r2SCAN+D3(BJ)-ATM+SOC predicts that GaLa6Sb2 [P-62m] (remark: doubtful: it includes the strain energy of another functional's geometry) has a ΔEf of -0.9 eV atom⁻¹. DFT (r2SCAN) gives the Hf_Ca defect in Rh2CaGe2 [I4/mmm] (1/5 substitution) a DOS within ~0.4 eV of EF of 0.393 states/eV per atom. rMS-RPBEl predicts that Al4Cu2Ni3Pt [P3m1] has a DOS within ~0.4 eV of EF of 0.479 states/eV per atom. GAM predicts that the (001) surface of Y3Te2Se [I4/mmm] (9.1 Å film) (remark: doubtful) has an E_vac − EF of 3.1 eV. DFT (r2SCAN) predicts that the neutral v_Pt defect (site 3 of 4) in Sn2AlPt9 [P4/mmm] (relative to the pure elements, supercell of 24 atoms) has a formation energy of 1.1 eV. SevenNet-0 (machine-learned potential) gives the Sr_Ba defect (8-fold site) in Sn2Zn2Ba3 [C2/m] (1/12 substitution) a ΔE_sub of 0.1 eV. HSE12s gives the (10-11) surface of Ni2AuIn4 [R-3m] (3.6 Å film) (remark: doubtful) a DOS within ~0.2 eV of EF of 0.426 states/eV per atom. DFT (LDA) gives the In_Si defect in SiBiSe3 [R-3] (1/6 substitution) (remark: doubtful) a net spin magnetic moment per cell of 0.006 μB and a maximum atom-resolved spin moment of 0.001 μB. PET-OMat-S (machine-learned potential) gives Cu4Ni [I4/mmm] a lowest optical phonon frequency at Γ (imaginary shown as negative) of 109.6 cm-1. DFT-PBEsol gives the neutral v_Sb defect in Ni9SiSb2 [P4/mmm] (48-atom host supercell) a DOS within ~0.4 eV of EF of 0.724 states/eV per atom. DFT (r2SCAN) gives the Mn_Li defect (12-fold site) in PtLi8O6 [R-3] (6.25% Mn doping) a calculated widest band gap in the vicinity of the Fermi level of 1.772 eV and a calculated HOMO-LUMO energy gap ΔEHL of 1.772 eV. DFT-PBEsol predicts that GaAuHf4N2 (11-20) [P-6m2] (thickness t = 4.8 Å) has a specific surface energy of 2.1 J m⁻². DFT (r2SCAN) predicts that the neutral v_Rb defect in NaRb2P [P6_3/mmc] (32-atom host supercell) has a net spin magnetic moment per cell of 1 μB and a maximum atom-resolved spin moment of 0.144 μB. r2SCAN50 gives the Ba_K defect in KBrF4 [I4/mcm] (1/4 substitution) a calculated widest band gap in the vicinity of the Fermi level of 3.093 eV, a calculated HOMO-LUMO energy gap ΔEHL of 0.000 eV, a net spin magnetic moment per cell of 1 μB and a maximum atom-resolved spin moment of 0.312 μB. In the lab, bulk PtSc (CsCl type, Pm-3m) shows a band gap of 0 eV (a metal, no gap). r2SCAN+SOC gives CsCl-type PtSc (110) (thickness t = 6.9 Å) a calculated E_gap of 0.0 eV. vdW-DF2 gives Ti4GeC2Bi (11-20) [P-6m2] (thickness t = 7.9 Å) an E_vac − EF of 4.2 eV. optB86b-vdW predicts that Zn2Al2Au2Sc3 [Cm] has a DOS within ~0.4 eV of EF of 0.632 states/eV per atom. DFT (LDA) gives the neutral v_O defect in Sc2K2As2O [I4/mmm] (relative to the pure elements, supercell of 35 atoms) (remark: doubtful: it includes the strain energy of another functional's geometry) a formation energy of 6.6 eV. Measurements on WO3 (P21/c) find a volume of 13.22 Å³/atom (diffraction). DFT (r2SCAN) gives WO3 [R-3c] an atomic volume of 13 Å³ per atom. HSEsol predicts that the neutral v_Ag defect (4-fold site) in InAg5F8 [I-4] (28-atom host supercell) has a calculated HOMO-LUMO energy gap ΔEHL of 1.306 eV, a net spin magnetic moment per cell of 1 μB and a maximum atom-resolved spin moment of 0.612 μB. DFT-PBEsol predicts that V6W5Mo [Immm] has a DOS within ~0.4 eV of EF of 0.856 states/eV per atom. DFT (r2SCAN) predicts that the neutral v_Cr defect in cubic Laves phase Cr2Zr (24-atom host supercell) has a DOS within ~0.4 eV of EF of 1.038 states/eV per atom. DFT (LDA) predicts that the (100) surface of Pb4S2SeTe [C2/m] (21.1 Å film) has an ionization potential (IP) of 5.2 eV. DFT (r2SCAN) predicts that TlSe-type InGaTe2 [I4/mcm] has a lattice parameter along the a axis of 8.540 Å and a lattice parameter c of 6.785 Å. DFT (LDA) gives Ni2Co2Fe (11-20) [R3m] (thickness t = 4.9 Å) a DOS within ~0.2 eV of EF of 1.420 states/eV per atom, a near-EF spin polarization of -70.56 % and a maximum atom-resolved spin moment of 3.067 μB. MN15-L gives the neutral v_Pd defect (4-fold site) in Al4AgPd3Y2 [P-4m2] (30-atom host supercell) a DOS within ~0.4 eV of EF of 0.612 states/eV per atom. BLYP predicts that ReTl2Cl6 [Fm-3m] (remark: not the ground state) has a maximum atom-resolved spin moment of 2.306 μB. hybrid DFT (HSE06) gives a film with its surfaces parallel to the (111) planes of La6CSb2 (thickness t ≈ 12 Å (ordered-cell indices)) an E_vac − EF of 2.9 eV. hybrid DFT (HSE06) predicts that V substituting for Si in Ti5Si3 [P63/mcm] (1 in 12) has a DOS within ~0.4 eV of EF of 0.466 states/eV per atom. hybrid DFT (HSE06) predicts that the (110) surface of Fe5Pt2Pd2Ni [P4mm] (3.7 Å film) has a net magnetization of 1.9 μB/atom. hybrid DFT (HSE06) gives the Bi_Ge defect in AlYGeO5 [Pbam] (1/4 substitution) (remark: doubtful: the run may have ended in a false, metastable or unconverged electronic or spin state) a calculated widest band gap in the vicinity of the Fermi level of 2.551 eV, a calculated HOMO-LUMO energy gap ΔEHL of 0.000 eV, a net spin magnetic moment per cell of 0.000 μB and a maximum atom-resolved spin moment of 0.000 μB. MACE-MPA-0 (machine-learned potential) gives a neutral Rh vacancy (site 4 of 4) in Ta2MoRh9 [P4/mmm] (48-atom cell, from the pure elements) a formation energy of 2.6 eV.